* Ba2Au2In in Immm, No. 71: GGA-PBEsol mean atomic volume 29 A^3/atom
* TiNi2Si2 in I4/mmm, No. 139: r²SCAN+rVV10 density of states N(E) averaged over approximately E_F ± 0.4 eV 0.652 states/eV per atom
* LiLa2AuO2Te2 in P-4m2, No. 115: GGA-PBEsol a 4.195 Å, c 9.491 Å, theoretical density 7.645 g/cm³, mean nearest-neighbor separation 2.583 Å, Te–neighbour distance averaged over the 4 closest atoms 2.773 Å
* TaPd3 in Pmmn, No. 59: MS2 (remark: doubtful: it includes the strain energy of another functional's geometry) enthalpy of formation -0.5 eV per atom; vs measured: TaPd3 (I4/mmm): formation enthalpy = -144.4 kJ/mol (direct synthesis calorimetry at 1473 K)